Calculated properties

| Formula | Space group | System | Theory | Result | expt. |
|---|---|---|---|---|---|
| SrKCO<sub>3</sub>F | P-6m2, #187 | uniaxial strain ε = +0.75% along [0001] | DFT (r2SCAN) | volume 16.1 Å³ per atom | unstrained SrKCO3F (P-6m2): volume = 16.07 Å³/atom (293 K, diffraction) |
| SnSSe | P2<sub>1</sub>/m, #11 | +1.6% equibiaxial strain in (100) | B3PW91 | calculated bandgap energy 1.68 eV | SnSSe (alloy, P-3m1): band gap = 1.59 eV (nanostructure, diffuse reflectance) |